Computed values

Within DFT-PBEsol, trigonal PbCdTe2 (P3m1, #156) is found to have a cell volume per atom of 39.5 Å³ per atom. rhombohedral MnYbO2 (R-3m, #166) was studied in PET-OMat-S (machine-learned potential) (remark: not the ground state), where its cell volume per atom equals 12.4 Å³ per atom. Within DFT-PBEsol, tetragonal ZrTiSr2O6 (I4/m, #87) is found to have a cell volume per atom of 12.9 Å³ per atom. tetragonal LuSi2TaO8 (I-4m2, #119) was studied in DFT-PBEsol, where its cell volume per atom equals 10.8 Å³ per atom. cubic HfFeLa2S6 (Fm-3m, #225) was studied in DFT-PBEsol, where its cell volume per atom equals 19.7 Å³ per atom. Within GFN1-xTB (tight binding), W4SSe7 (P3m1) (-2% uniaxial strain along [11-20]) is found to have a cell volume per atom of 18.3 Å³ per atom. cubic TiSi2 (Fm-3m, #225) was studied in DFT-PBE, where its cell volume per atom equals 17.8 Å³ per atom. Experimentally, TiSi2 (Fddd) has a volume of 14.14 Å³/atom (diffraction). trigonal GeSi3C3Sn (P3m1, #156) was studied in GFN1-xTB (tight binding), where its cell volume per atom equals 14.2 Å³ per atom. InAlP2 (P3m1) was studied in DFT-PBEsol, where its cell volume per atom equals 22.8 Å³ per atom. monoclinic ZrHf3S5Se3 (Pm, #6) (+3% axial strain in the [100] direction) was studied in DFT (LDA), where its cell volume per atom equals 21.9 Å³ per atom. rock-salt ErSb (Fm-3m) (+2% biaxial strain in the (111) plane) was studied in SevenNet-l3i5 (machine-learned potential), where its cell volume per atom equals 29.6 Å³ per atom. Measurements on unstrained ErSb (Fm-3m) find a volume of 28.46 Å³/atom (diffraction). Within PET-OMat-S (machine-learned potential), trigonal ordered ZnS0.5Se0.5 (P3m1, #156) (+0.75% axial strain in the [11-20] direction) is found to have a cell volume per atom of 22.0 Å³ per atom. Within DFT-PBEsol, orthorhombic SnGeSi2O8 (Pmmm, #47) (+0.8% axial strain in the [010] direction) is found to have a cell volume per atom of 9.5 Å³ per atom. Within EAM (force field), WAl (Cmme) (remark: doubtful: it relaxed to a cell whose proportions differ from the given one's by over 8%) is found to have a cell volume per atom of 17.1 Å³ per atom. orthorhombic Al12NbTaTi2 (Pmmm, #47) was studied in DFT (r2SCAN), where its cell volume per atom equals 15.7 Å³ per atom. Hf3Zr3CN5 (P2/m) was studied in PET-MAD-S 1.6 (machine-learned potential), where its cell volume per atom equals 12.1 Å³ per atom.